Crystal & Space group & System & Functional & Ionization potential (IP) [eV] & experimental value \\
\hline
BaSn2O3 & Imma & (001) surface, 5.1 Å film & optPBE-vdW & 4.44 & - \\
BeCdSSe & P3m1 & (11-20) surface, 13.3 Å film & PBEsol+D3(BJ) & 5.20 & - \\
orthorhombic ordered Si$_{0.5}$Ge$_{0.5}$O$_2$ & Cmmm & (010) face, 9.2 Å film & HSE06@PBE & 8.87 & - \\
Zn4SSe3 & P3m1 & (11-20) surface, 7.9 Å film & HSE06 & 6.58 & - \\
orthorhombic SrS$_3$ & Aea2 & (100) face, 6.7 Å film & optB88-vdW & 4.94 & - \\
InAl5As6 & C2 & (100) surface, 6.1 Å film & HSEsol & 5.89 & - \\
trigonal CaAg$_2$S$_2$ & P$\bar{3}$m1 & (11$\bar{2}$0) face, 10.3 Å film & MS2 & 4.82 & - \\
CaSnO3 & R-3 & (10-11) surface, 4.5 Å film & PBEsol & 4.76 & CaSnO3 (Pnma): ionisation energy = 8.207 eV (film, 17 nm, in situ UPS) \\